Calculated properties

DFT-PBE predicts that ScVSi2 in Pmc21 (+1.5% uniaxial strain along [001]) has a mean atomic volume of 16 A^3/atom.
When PbFCl (P4/nmm) at ambient pressure is measured, the volume is 20.32 Å³/atom (diffraction). PET-OMAD-S (machine-learned potential) gives matlockite (PbFCl) in P4/nmm (at 6 GPa) a mean atomic volume of 18 A^3/atom.
GFN1-xTB (tight binding) gives W₂MoReS₈ in Pmm2 (biaxial ε∥ = -0.75%, (010) plane) (remark: doubtful: it relaxed to a cell whose proportions differ from the given one's by over 8%) a mean atomic volume of 17 A^3/atom.
rev-vdW-DF2 predicts that Pb₂Sc₂Se₅ in P3̄m1 (P3̄m1 ordering, 43% unlike pairs) has a mean atomic volume of 27 A^3/atom.
bond-order (force field) predicts that CdZnTe2 in P3m1 (-1% biaxial strain in the (0001) plane) has a mean atomic volume of 30 A^3/atom.
DFT-PBE gives TiCrC₂ in P4/mmm (remark: doubtful) a mean atomic volume of 9 A^3/atom.
Measurements on CuInW2O8 (C2/c) find a volume of 11.68 Å³/atom (diffraction). DFT-PBEsol predicts that CuInW₂O₈ in C2/c has a mean atomic volume of 11 A^3/atom.
When PbTe (Fm-3m) is measured, the volume is 29.18 Å³/atom (diffraction). GFN1-xTB (tight binding) gives PbTe in P6₃/mmc a mean atomic volume of 38 A^3/atom.
When AgAlO2 (P63/mmc) is measured, the volume is 11.09 Å³/atom (diffraction). PBE+D3(BJ) gives AgAlO₂ in P4/mmm a mean atomic volume of 12 A^3/atom.
Experimentally, PtAl2 (Fm-3m) has a volume of 17.20 Å³/atom (diffraction). DFT-PBE gives CaF2-type PtAl₂ a mean atomic volume of 18 A^3/atom.
In experiments on SrTiO3 (I4/mcm), the volume is 11.84 Å³/atom (diffraction). rigid-ion Morse (force field) predicts that tetragonal SrTiO₃ (remark: doubtful) has a mean atomic volume of 12 A^3/atom.
PET-OMat-S (machine-learned potential) gives NaSr2LaTi4O12 in P-42m (-0.8% biaxial strain in the (001) plane) a mean atomic volume of 12 A^3/atom.
Measurements on unstrained GeCrTe3 (R-3) find a volume of 27.36 Å³/atom (270 K, diffraction). PBE+D3(BJ) predicts that GeCrTe3 in R-3 (-1% biaxial strain in the (0001) plane) has a mean atomic volume of 26 A^3/atom.
Experimentally, unstrained Ag3SbS3 (R3c) has a volume of 21.94 Å³/atom (diffraction). PET-OMAD-S+D3(BJ) (machine-learned potential) predicts that pyrargyrite Ag3SbS3 in R3c (-0.8% biaxial strain in the (0001) plane) has a mean atomic volume of 20 A^3/atom.
DFT-PBE predicts that ordered Sn₀.₁₂₅Si₀.₈₇₅C in P3m1 (biaxial ε∥ = +1.6%, (0001) plane) has a mean atomic volume of 11 A^3/atom.
DFT-PBE gives GeScSbS₄ in I4̄m2 a mean atomic volume of 22 A^3/atom.